First-principles data

Q: What does HSE06 give for LiZnSeH (#166)?
A: The computed minimum direct energy gap is 3.443 eV.

Q: What does SCAN0 give for MgGeO3 (#11) (+1.5% [010] uniaxial strain)?
A: The computed minimum direct energy gap is 6.264 eV.
When unstrained MgGeO3 (Pbca) is measured, the optical gap is 5.68 eV (polycrystal, 295 K, diffuse reflectance).

Q: What does HSE06 give for SnTe2 (Pa-3) (+3% biaxial strain in the (111) plane, other dimensions held) (remark: doubtful)?
A: The computed minimum direct energy gap is 0.545 eV.

Task: estimate the LDA result for HgAlN3O6 (#146).
Answer: computed minimum direct energy gap 2.395 eV